[PBEsol] RbPtF6 [R-3m] (remark: doubtful: the cell's symmetry or starting geometry may have kept it from a lower structure): mean atomic volume = 17 Å3/atom
[evGW0@r2SCAN] cotunnite HfO2 [Pnma], (001) in-plane biaxial strain of -2.4%: calculated min. direct gap = 4.919 eV; vs expt.: unstrained HfO2 (monoclinic, P21/c): smallest direct gap 5.61 eV (powder, 300 K, diffuse reflectance)
[HSE06] ordered Sr0.5Ca0.5Cu [Amm2]: density of states within about 0.2 eV of the Fermi energy = 0.444 states/eV per atom, mean Fermi speed = 5.906 10⁵ m/s
[r2SCAN] PtTaSr [P4/nmm]: mass per unit volume = 10.01 g/cm³, mean distance to the closest neighbouring atom = 2.847 Å, unit cell dimension a = 4.664 Å, c = 7.070 Å, mean Ta-site bond distance (CN = 4) = 2.595 Å
[rVV10] IrCo2V3 [C2/m]: density of states within about 0.2 eV of the Fermi energy = 1.148 states/eV per atom
[PBEsol] CaZnAgIn [F-43m]: lowest zone-center optical phonon frequency (negative if imaginary) = 89.97 cm-1
[BEEF-vdW] ordered PbS0.2Se0.2Te0.6 [R3m]: mean atomic volume = 44 Å3/atom
[r2SCAN] GaRh2BaAs [I4mm], (100) in-plane biaxial strain of +1%: lowest zone-center optical phonon frequency (negative if imaginary) = 85.09 cm-1
[PBEsol] Ga2AlAu3O6 [C2/m], keeping the Ag3AlGa2O6 lattice: lowest zone-center optical phonon frequency (negative if imaginary) = 102.9 cm-1
[r2SCAN] Hf2TaN2 [R-3m]: density of states within about 0.2 eV of the Fermi energy = 0.331 states/eV per atom, orientationally averaged unscreened plasma frequency = 5.199 eV, free-carrier plasma energy in the ab plane = 4.277 eV, Drude plasma energy ħω_p along the c axis = 6.671 eV, mean ρ0 × λ over crystal directions = 11.73 10⁻¹⁶ Ω m², in-plane ρ0 × λ (⊥ c) = 16.10 10⁻¹⁶ Ω m²
[PBEsol] TaTi5 [P-1] (remark: without LO-TO splitting): highest optical phonon frequency at Γ = 229 cm-1
[r2SCAN] thortveitite-type In2Si2O7, uniaxial strain ε = -0.8% along [010]: mean atomic volume = 12 Å3/atom; vs expt.: unstrained In2Si2O7 (C2/m): volume 11.89 Å³/atom (300 K, diffraction)
[BEEF-vdW] Mg2ScSn [P4/mmm], at 2 GPa (remark: without LO-TO splitting): highest optical phonon frequency at Γ = 278 cm-1
[MS-B86bl] Zn2HfY [P4/mmm]: calculated band gap = 0.0 eV
[PET-OMAD-S+D3(BJ) (machine-learned potential)] rhombohedral WS2: mean atomic volume = 16 Å3/atom; vs expt.: volume 17.74 Å³/atom (diffraction)
[PET-OMat-S (machine-learned potential)] LaMg6Ca [P-6m2]: incompressibility = 32 GPa
[PBEsol+DMFT] CrNb3C4 [Pm-3m], (001) in-plane biaxial strain of +1%: largest persistent d-electron local moment in the paramagnet = 1.794 μB, instantaneous d-shell moment (maximum over sites) = 2.520 μB
[N12] In3Cd2NaBa6 [Immm], (010) in-plane biaxial strain of +2%: mean atomic volume = 39 Å3/atom
[r2SCAN+D3(BJ)-ATM] FeB-type TiSi [Pnma]: mean atomic volume = 15 Å3/atom
[PET-OMat-S+D3(BJ) (machine-learned potential)] TiTeHI [R3m], keeping the TiSeHI lattice: lowest zone-center optical phonon frequency (negative if imaginary) = 102.7 cm-1
[MACE-MPA-0 (machine-learned potential)] Zr5Te [Cmmm], at 8 gigapascals: lowest zone-center optical phonon frequency (negative if imaginary) = 49.86 cm-1
[PET-OMAD-S+D3(BJ) (machine-learned potential)] KSbTe2 [R-3m]: single-crystal elastic constant C44 = 25.12 GPa, Hill-averaged Poisson ratio = 0.271, speed of sound (longitudinal, polycrystalline) = 3.340 km/s, polycrystalline shear wave velocity = 1.871 km/s, Debye temperature derived from elastic moduli = 193.7 K
[SevenNet-0+D3(BJ) (machine-learned potential)] Ba3SrNb2O9 [P-3m1]: E_f = -2.9 eV/atom
[r2SCAN] KRb2TeH [P4/mmm]: unit cell dimension a = 5.565 Å, c = 5.450 Å, mass per unit volume = 3.331 g/cm³, mean distance to the closest neighbouring atom = 2.982 Å, mean separation ⟨d⟩ between potassium and its 2 closest neighbors = 2.725 Å